First-principles data

- HfTi₃N₄Cl₄ [Cmm2]: PBE+D3(BJ) ΔEf -1.70 eV atom⁻¹
- Au₃Cd [Pm3̄m]: DFT-PBE average volume per atom 18.5 A^3/atom; vs observed: Au3Cd (P4/mmm): volume = 17.46 Å³/atom (diffraction)
- BaSnTi₂O₆ [Amm2]: DFT-r2SCAN D_calc 5.765 g/cm^3, average nearest-neighbor distance ⟨dNN⟩ 1.990 Å, unit cell dimension a 7.819 Å, b lattice parameter 5.670 Å, lattice constant c 5.818 Å, Sn-site bond length averaged over the 5 nearest neighbours 2.449 Å
- magnesium titanate [R3m]: DFT-PBE minimum optical phonon frequency ω_min at the Γ point (imaginary modes negative) -84.45 cm-1
- SnWO₅ [Pmc2₁]: DFT-PBEsol ΔEf -1.70 eV atom⁻¹
- fcc titanium: DFT-PBE (remark: doubtful: it includes the strain energy of another functional's geometry) total energy with respect to the body-centered cubic phase -53.33 meV per atom
- InGaO₃ [Cm]: DFT-PBE me* 0.16 m₀
- Y₃Sc₂InN₆ [P2/m], +1.5% uniaxial strain along [100], other dimensions held: DFT-PBEsol hole effective mass mh* harmonically averaged over directions 0.462 m₀, E(ε) − E(0) 2.835 meV per atom, applied uniaxial stress (σ > 0 for tension) 4.819 GPa
- In₅P₄As [Imm2], +3% uniaxial strain along [010]: PBE0 calculated minimum direct band gap 1.366 eV
- VMoN₂ [P3̄m1]: DFT-r2SCAN minimum optical phonon frequency ω_min at the Γ point (imaginary modes negative) 223.1 cm-1
- Pt₂Pd₂GeSi [Cm], -1.2% uniaxial strain along [010]: DFT-r2SCAN average volume per atom 15.9 A^3/atom
- SnTiC₂ [R3̄m], -1.2% biaxial strain in the (0001) plane: PET-OMat-S (machine-learned potential) average volume per atom 11.8 A^3/atom
- HfSn3S8 [C2/m], +1.5% biaxial strain in the (100) plane, other dimensions held: r²SCAN+D3(BJ) me* 0.49 m₀
- In₄AlGaN₃P₃ [P3m1]: PET-OMat-S (machine-learned potential) ΔEf -0.11 eV atom⁻¹
- PdNiGeSi [Pm]: DFT-PBEsol calculated band gap 0.00 eV
- Ca₃SiSe [Imma], -1% biaxial strain in the (001) plane: MACE-MPA-0+D3(BJ) (machine-learned potential) average volume per atom 28.9 A^3/atom
- chromium diantimonide [Pnn2]: DFT-PBEsol longest center-to-vertex distance in the Cr coordination polyhedron 2.690 Å
- AgTlSe₂ [P3m1]: DFT-r2SCAN calculated band gap 0.00 eV; vs observed: AgTlSe2 (phase not stated): band gap = 0.72 eV
- InGaAlN3 [P3m1], -0.75% biaxial strain in the (0001) plane: DFT-PBE average volume per atom 12.7 A^3/atom
- SbBN2 [P-6m2]: rev-vdW-DF2 ΔEf 1.50 eV atom⁻¹
- Ba3SiO [Pm-3m]: SevenNet-0 (machine-learned potential) aggregate compressional wave velocity VP 3.634 km s⁻¹, polycrystalline shear wave velocity 1.808 km s⁻¹, Debye characteristic temperature from elastic data 189.2 K
- Sr₂RuSnO₆ [C2/m], +2% biaxial strain in the (100) plane, other dimensions held: DFT-PBE net magnetic moment μ 0.20 μ_B/atom
- potassium hexachlorotitanate [Fm3̄m], on the lattice of Rb2TiCl6: DFT-HSE06 calculated band gap 3.52 eV
- TiTaO₄ [Cmmm]: DFT-PBEsol (remark: doubtful) maximum local spin moment 0.394 μB